Calculated properties

Within r2SCAN+rVV10+SOC, AsCa2Ge4P3 in Pm, monoclinic is found to have an average volume per atom of 20.9 A^3/atom.

Within vdW-DF3-opt2, NbV5 in Cmmm is found to have an average volume per atom of 13.9 A^3/atom.

Ge4Si in R3m, rhombohedral was studied in optB88-vdW, where its average volume per atom equals 23.6 A^3/atom.

Within HSE06 hybrid DFT, TiW5Sb2 in P-4m2 is found to have an average volume per atom of 16.5 A^3/atom.

FeNiRe in P3m1, trigonal was studied in WC (remark: not the ground state), where its average volume per atom equals 12.3 A^3/atom.

MnRu2Sb in Fm-3m, cubic was studied in DFT-LDA, where its average volume per atom equals 14.3 A^3/atom.

Co2ZnZr2 in C2/m, monoclinic was studied in r2SCAN meta-GGA, where its average volume per atom equals 15.6 A^3/atom.

BrSSc in C2/m, monoclinic was studied in MACE-MPA-0+D3(BJ) (machine-learned potential), where its average volume per atom equals 28.0 A^3/atom.

C4HfNb2W in Pmmm, orthorhombic was studied in HSE06 hybrid DFT, where its average volume per atom equals 11.1 A^3/atom.

Within DFT (PBEsol), Rh2TaZn in I4/mmm, tetragonal is found to have an average volume per atom of 14.3 A^3/atom.

Within r2SCAN meta-GGA, BaBrSe in Immm, orthorhombic (under uniaxial strain of -3% in the [010] direction) is found to have an average volume per atom of 36.6 A^3/atom.

S2Se4Sn3 in P-3m1, trigonal ((0001)-plane biaxial strain: +4.5%) was studied in HSE06+D3, where its average volume per atom equals 26.7 A^3/atom.

AlBCu2Se4 in I-4, tetragonal (under uniaxial strain of +3% in the [001] direction) was studied in r2SCAN meta-GGA, where its average volume per atom equals 19.4 A^3/atom.

Within DFT (PBEsol), AgBeCuGeSe4 in I-4, tetragonal is found to have an average volume per atom of 21.2 A^3/atom.

As4SiSnZn2 in I-42m, tetragonal was studied in HISS, where its average volume per atom equals 23.0 A^3/atom.

Within MS-B86bl, CGe3Pb3Sn in P3m1, trigonal is found to have an average volume per atom of 27.9 A^3/atom.

BiCuO4 in Cmmm, orthorhombic ((001)-plane biaxial strain: +1%) was studied in HSE06 hybrid DFT, where its average volume per atom equals 11.6 A^3/atom.

Within r2SCAN meta-GGA, AuCoTe2 in P63/mmc, hexagonal is found to have an average volume per atom of 24.5 A^3/atom.

Sr2IrCd in Cm was studied in r2SCAN meta-GGA, where its average volume per atom equals 35.8 A^3/atom.

AsBiSr3 in Pmmn, orthorhombic was studied in SCAN+rVV10, where its average volume per atom equals 35.9 A^3/atom.

Within GFN1-xTB (tight binding), Ge2Si3Sn in I-4m2, tetragonal (under uniaxial strain of -2.4% in the [001] direction) is found to have an average volume per atom of 23.9 A^3/atom.

Within optB88-vdW, Mg4IrCuGe2 in P-6m2 is found to have an average volume per atom of 17.6 A^3/atom.

Within HSE06 hybrid DFT, Bi2PS in R-3m, rhombohedral is found to have an average volume per atom of 24.6 A^3/atom.

AlInS2 in P-1, triclinic was studied in PET-OMat-S+D3(BJ) (machine-learned potential), where its average volume per atom equals 23.2 A^3/atom.

Within DFT (PBEsol), CaMgSSe in Amm2, orthorhombic is found to have an average volume per atom of 23.4 A^3/atom.

Within DFT (PBEsol), Cs3AgF6 in P-1 (at 4 GPa) (remark: doubtful: the cells may be in different spin or electronic states, so their differences needn't come from the stated change) is found to have an average volume per atom of 19.3 A^3/atom.

Within PET-OMat-S (machine-learned potential), Cu5Y in F-43m, cubic is found to have an average volume per atom of 14.4 A^3/atom. In experiments on Cu5Y (P6/mmm), the volume is 14.76 Å³/atom (diffraction).

Within AM05+SOC, H6IrNaSr in F-43m, cubic is found to have an average volume per atom of 11.4 A^3/atom.

Ti3VAl2C2 in P3m1 was studied in MACE-MPA-0 (machine-learned potential), where its average volume per atom equals 13.3 A^3/atom.

Mo2Se6Ti in C2/m, monoclinic was studied in rVV10, where its average volume per atom equals 21.8 A^3/atom.

Within vdW-DF2, HfMoS3Te in P3m1, trigonal is found to have an average volume per atom of 24.8 A^3/atom.

GaNbO4 in F-43m, cubic was studied in mBEEF, where its average volume per atom equals 24.7 A^3/atom. In the lab, GaNbO4 (C2) shows a volume of 12.59 Å³/atom (diffraction).